First-principles data

- As2BGa [P3m1, No. 156]: PW91 mean atomic volume 19 Å^3/atom
- face-centered cubic metallic silver: DFT-PBEsol (remark: doubtful) DOS within ~0.2 eV of E_F 0.263 states/eV per atom, mean Fermi velocity ⟨v_F⟩ 14.14 10⁵ m/s, energy relative to the P63/mmc phase -0.09 meV atom⁻¹
- MnNbZr [Imma, No. 74]: PW91 magnetization M 0.0 μB per atom
- CaCr4Fe3O12 [Im-3, No. 204]: DFT-r2SCAN magnetization M 0.2 μB per atom
- MoSSe, sheet: DFT-r2SCAN (remark: without LO-TO splitting) highest phonon wavenumber at q = 0 (without LO–TO splitting) 426 1/cm
- Ba2O6PbTi [P4/mmm, No. 123], at p = 8 GPa: vdW-DF electron effective mass 0.27 m_0
- CsF6FeTi [Imma, No. 74]: DFT-r2SCAN magnetization M 0.6 μB per atom
- HfO6Si2 [C222, No. 21]: DFT-PBE computed band-gap energy 5.0 eV
- Ag2CuSn [Pmn21], at 15 GPa: DFT-PBEsol DOS within ~0.2 eV of E_F 0.226 states/eV per atom
- L10 FeNi, uniaxial [001] strain of +1%: DFT-PBEsol average transverse strain -0.383 %
- BrClI2In4 [Cm, No. 8], at p = 0.5 GPa: PET-OMat-S (machine-learned potential) mean atomic volume 35 Å^3/atom
- IrSe2 (iridium(IV) selenide) [P-3m1, No. 164], +1.2% isotropic strain within the (0001) plane: PBE+D3(BJ) mean atomic volume 20 Å^3/atom [experiment: unstrained IrSe2 (Pnma): volume = 19.35 Å³/atom (diffraction)]
- Ag2CdPb [Fm-3m, No. 225]: PET-OMat-S (machine-learned potential) lowest optical-branch frequency at the BZ center (negative for an imaginary mode) 63.18 1/cm
- CaO2 (calcium dioxide) [I4/mmm, No. 139]: optB88-vdW computed band-gap energy 2.6 eV
- L11 CuPt: DFT-r2SCAN (remark: doubtful: it includes the strain energy of another functional's geometry) formation enthalpy -0.2 eV per atom
- AsBaMnP [I4/mmm, No. 139]: DFT-PBEsol lattice parameter along the a axis 3.917 Å, cell parameter along the c axis 23.09 Å, density 5.590 g cm⁻³, mean nearest-neighbor separation 2.687 Å, shortest Mn–neighbor distance in the first coordination shell 2.335 Å, maximum first-shell Mn–neighbour separation r_max 2.335 Å